{"formula": "monoclinic CuC4N2H4Cl2", "sg": "C2/m, monoclinic", "xc": "PBEsol+D3(BJ)", "maximum local spin moment [μ_B]": 0.524}
{"formula": "L12 Ni3Sn", "case": "+0.8% uniaxial strain along [001]", "expt.": "unstrained Ni3Sn (Pm-3m): volume 13.03 Å³/atom (diffraction)", "xc": "PET-OMAD-S (machine-learned potential)", "volume [Å^3/atom]": 12.5}
{"formula": "monoclinic TeO2", "sg": "C2, monoclinic", "expt.": "TeO2 (P41212): volume 14.70 Å³/atom (diffraction)", "xc": "optB88-vdW", "volume [Å^3/atom]": 15.4}
{"formula": "rhombohedral Ti3RuCN3", "sg": "R3m, rhombohedral", "xc": "GGA-PBEsol", "remark": "without LO-TO splitting", "highest Γ-point phonon frequency [cm-1]": 705}